Computed values

At the DFT (r2SCAN) level, hexagonal La2O3 (P-3m1) shows a rigidity modulus of 43 GPa and a Young modulus of 115 GPa.
According to r2SCAN+rVV10, Bi3InTe6 (R3m) has a rigidity modulus of 10 GPa and a Young modulus of 27 GPa.
According to DFT (r2SCAN), MnFe4B2P (I4/mcm) has a rigidity modulus of 122 GPa and a Young modulus of 302 GPa.
At the DFT (r2SCAN) level, the Hg-In compound Hg₇In (No. 225) shows a rigidity modulus of 4 GPa and a Young modulus of 11 GPa.
According to r2SCAN+rVV10, SrGa2P2 (R-3m) has a rigidity modulus of 50 GPa and a Young modulus of 121 GPa.
At the r2SCAN+rVV10 level, GaSb2Te (P4/mmm) shows a rigidity modulus of 22 GPa and a Young modulus of 60 GPa.
According to DFT (r2SCAN), the rhenium osmium silicide ReOs₃Si₄ (No. 146) has a rigidity modulus of 81 GPa and a Young modulus of 219 GPa.
At the DFT (r2SCAN) level, YTaCo4B4 (P4/mmm) shows a rigidity modulus of 147 GPa and a Young modulus of 356 GPa.
At the r2SCAN+rVV10 level, MgAl₂Se₂S₂ (No. 166) shows a rigidity modulus of 21 GPa and a Young modulus of 54 GPa.
At the DFT (r2SCAN) level, MnSb₂O₆ (No. 162) shows a rigidity modulus of 59 GPa and a Young modulus of 155 GPa.
At the r2SCAN+rVV10 level, the titanium niobium carbide Ti₃NbC₄ (No. 166) shows a rigidity modulus of 208 GPa and a Young modulus of 499 GPa. When Ti0.75Nb0.25C (alloy, Fm-3m) is measured, the Young's modulus is 497 GPa (nanoindentation).
According to r2SCAN+rVV10, ZrGeTe₃ (No. 62) has a rigidity modulus of 14 GPa and a Young modulus of 35 GPa.
At the r2SCAN+rVV10 level, YCo2Ge2 (I4/mmm) shows a rigidity modulus of 76 GPa and a Young modulus of 191 GPa.
At the DFT (r2SCAN) level, the Fe-Pt compound Fe₈Pt (No. 139) shows a rigidity modulus of 72 GPa and a Young modulus of 192 GPa.
At the r2SCAN+U level, the magnesium vanadium oxide Mg₈V₅O₁₆ (No. 12) shows a rigidity modulus of 108 GPa and a Young modulus of 263 GPa.
At the r2SCAN+rVV10 level, Bi₃PS₂ (No. 15) shows a rigidity modulus of 13 GPa and a Young modulus of 37 GPa.